Simulation summary

formula  space group  case  method  calculated smallest direct gap [eV]  lab value
TaSbO5  #51  -  DFT-PBE  0.831  -
calcium titanium trioxide  #62  using the CaMnO3 cell parameters  PBE+U  2.870  unstrained CaTiO3 (orthorhombic perovskite, Pnma): smallest direct gap 3.5 eV (Gamma-Gamma, approximate)
rutile germanium oxide  -  +3% shear, axes [110] and [001]  HSEsol  3.036  unstrained GeO2 (rutile, P42/mnm): band gap 4.68 eV
hexagonal tungstic oxide  #191  -  PBE0@PBE  3.594  WO3 (P21/c): smallest direct gap 3.5 eV (direct optical gap, photoelectrochemical)
Ba2SrTi3O9 (barium strontium titanium oxide)  #99  (001) plane strained biaxially by -2.4%  DFT-HSE06  4.062  -
ilmenite-type ZnSnO3  R-3  -  DFT-PBEsol  1.514  optical gap 3.7 eV (at an unstated temperature, by optical absorption)
zinc silicon nitride  #160  uniaxial [11-20] strain of -2.25%  GW (G0W0 from PBE)  1.955  -
calcium metaantimonate  #162  using the PbSb2O6 cell parameters  DFT-PBE  2.166  -
chromium disilicide  #181  uniaxial [0001] strain of +1.2%  DFT-PBEsol  0.556  unstrained CrSi2 (P6222): smallest direct gap 0.67 eV (optical absorption)
Na3As-type trisodium antimonide  -  -  GW (G0W0 from PBEsol)  1.018  band gap 1.1 eV (α)
cubic perovskite RbZnF3  Pm-3m  +2% biaxial strain in the (110) plane  GW (G0W0 from LDA)  8.515  -
ordered AlP0.75As0.25  #38  -  HSE06@PBE  2.170  -
Ba2GaTaN4 (barium gallium tantalum nitride)  #99  -  HSE06@PBE  2.141  -
ordered Mg0.5Cd0.5S  #160  -  WC  1.922  -
Ge4SSe2Te  #6  (001) in-plane biaxial strain of +2%, no out-of-plane cell relaxation  PBE0@PBE  1.869  -
In5P3As2  I-4m2  -  B3LYP  0.699  In5P3As2 (alloy, F-43m): band gap 0.93 eV (film, 4 K, photoluminescence)